Simulation summary

Calculations on AgCrS₂ (silver chromium disulfide) [R3m, #160] with r²SCAN+rVV10 yield a mean electron effective mass of 0.72 m_e. Calculations on Al₂Ru₃ [I4/mmm, #139] with r2SCAN yield a share of sunlight that a flat surface absorbs of 39 %, a plasmonic quality −ε1/ε2 at 800 nm of 0.00, a reflectance at 800 nm of 64 % and a transmittance of daylight through a film 10 nm thick of 18 %. Calculations on NbRbOI₄ [C2, #5] with r2SCAN yield a hole mass in the heaviest direction of 12.9 mₑ, a holes' distance to the next band at their edge of 0.34 eV, an electrons' least distance to the next band, among the states near their edge of 0.83 eV, a holes' least distance to the next band, among the states near their edge of 0.14 eV and a mean electron mass within the layers in r2SCAN of 1.46 mₑ. Calculations on TeS₇ [Cm, #8] with r2SCAN yield a formation energy of 0.03 eV/atom. With linear response in PBEsol, we obtain for Zn₃TiLi₂ [P4/mmm, #123] an electron-phonon coupling λ of 0.43. Calculations on Na₂K₂Se₃S₃ [P2₁, #4] with r²SCAN+rVV10 yield a volume of 25.2 Å³/atom. Calculations on WZr₂O₆F₂ [Cmm2, #35] with HSE06 yield a calculated least direct gap of 3.88 eV. With r²SCAN, from the optical spectrum, we obtain for Li2Pt [P6/mmm] a plasma energy of the free electrons of 5.97 eV. With r²SCAN+rVV10, we obtain for BiK₂Rb [P6₃/mmc, #194] a net magnetic moment of 0.00 μB/atom. Calculations on NbZrB₂ [Amm2, #38] with linear response in PBEsol yield an electron-phonon coupling λ of 0.30. With PBEsol, we obtain for In₄HgPd₅ [R-3m, #166] a net magnetic moment of 0.00 μB/atom. With HSE06, we obtain for half-Heusler lithium magnesium nitride a net magnetic moment of 0.00 μB/atom. Calculations on Zr3Ir [I-42m] with r²SCAN, from the Fermi surface yield a mean plasma frequency of 2.03 eV. Calculations on Sc3Ti2N5 [I4/mmm] with r2SCAN yield a volume of 10.6 Å³/atom. Calculations on CsKO [F-43m] with r²SCAN+rVV10 yield a density of 4.09 g/cm³, an energy above competing phases of 68 meV/atom and a cohesive energy of 2.65 eV/atom. Calculations on Hg₃Li [P6₃/mmc, #194] with r2SCAN yield a width of the hyperbolic range of photon energy of 0.00 eV, a lightness L* of 90, a share of sunlight that a flat surface absorbs of 25 %, a plasmonic quality −ε1/ε2 at 555 nm of 1.18, a reflectance at 555 nm of 77 % and a transmittance of daylight through a film 10 nm thick of 17 %. Calculations on β-potassium bismuth sulfide with HSE06 yield a calculated band gap of 2.14 eV. Measurements on it find a band gap of 1.55 eV (powder, diffuse reflectance). With r2SCAN, we obtain for Ag₂CsSb₂ [I4/mmm, #139] a volume of 29.2 Å³/atom. With r²SCAN+rVV10, we obtain for LiTa2S4 [P-3m1] a formation energy of -1.37 eV/atom. With r²SCAN+U, we obtain for NiSnF6 [R-3] a net magnetic moment of 0.00 μB/atom. Calculations on OsSrSi₃ [I4mm, #107] with PBEsol, at 300 K with vibrations yield a volume at 300 K with vibrations by PBEsol of 18.26 Å³ per atom. Calculations on Bi₂Sn₂Sr [R-3m, #166] with r2SCAN yield a width of the hyperbolic range of photon energy of 0.00 eV, a chroma C* of 4, a lightness L* of 81, a redness a* of -1, a yellowness b* of -4 and a share of sunlight that a flat surface absorbs of 44 %. With r2SCAN, we obtain for Zr₂SeS₂ [Immm, #71] a formation energy of -1.72 eV/atom. With r²SCAN+U, we obtain for Co₂CuNaO₄ [P-3m1, #164] a density of 5.82 g/cm³ and an energy above competing phases of 1 meV/atom. With r2SCAN, we obtain for Ga₃Pt₂Dy [P6/mmm, #191] a bulk modulus of 143 GPa. Calculations on CdLaPO [P4/nmm, #129] (temperature: 300) with Boltzmann equation in PET-MAD (on a structure that the potential relaxed and DFT didn't) yield a free path beyond which half of the heat is carried at 300 K by the Boltzmann equation in a learned potential of 24.4 nm. With linear response in r²SCAN, we obtain for AlSrSi [P-6m2, #187] an electron-phonon coupling λ in r2SCAN of 0.75. Calculations on L12 Pt₃Pd with r²SCAN+rVV10 yield a density of 19.13 g/cm³, an energy above competing phases of 5 meV/atom, a cohesive energy of 5.68 eV/atom and a states at Fermi level of 1.80 per eV per atom. With r²SCAN+rVV10, we obtain for CsSbSe₂ [P2₁/c, #14] a density of 4.87 g/cm³, an energy above competing phases of -19 meV/atom and a cohesive energy of 3.09 eV/atom. Experimentally, CsSbSe2 (P21/c) has a density of 4.92 g/cm³ (direct density measurement). Calculations on ZnCuBaH [P4/nmm, #129] with r2SCAN yield a formation energy of -0.25 eV/atom. With HSE06, we obtain for K2ZnGeSe4 [I-4] a calculated least direct gap of 2.66 eV. Calculations on wurtzite indium phosphide [P6₃mc, #186] with HSE06 yield a calculated least direct gap of 1.44 eV, a density of 4.71 g/cm³ and an energy above competing phases of -255 meV/atom. Measurements on InP (F-43m) find a density of 4.81 g/cm³. Measurements on InP (P63mc) find a band gap of 1.42 eV (nanostructure, 300 K, photoluminescence).